DD-r2SCANH gives Ge substituting for P in LaPO4 (space group P6222) (1 in 6) (remark: doubtful: the run may have ended in a false, metastable or unconverged electronic or spin state) a calculated widest gap near the Fermi level of 6.909 eV and a calculated gap between filled and empty levels of 0.000 eV. Experiment gives undoped LaPO4 (P21/c) an optical gap of 8.0 eV (host exciton creation energy near 10 K).
HSE12s gives Hg substituting for Cd (site 4 of 4) in Cd4ZnS4Se (space group Imm2) (1 in 12) a calculated widest gap near the Fermi level of 1.944 eV and a calculated gap between filled and empty levels of 1.944 eV.
DFT (PBEsol) predicts that a neutral Ga vacancy (site 1 of 6) in Ga6P3As2Sb (space group Pmm2) (24-atom cell) has a calculated widest gap near the Fermi level of 0.437 eV and a calculated gap between filled and empty levels of 0.000 eV.
HSE03 gives trigonal BaOsTeO6 (space group P312, #149) (remark: doubtful) a calculated widest gap near the Fermi level of 1.158 eV.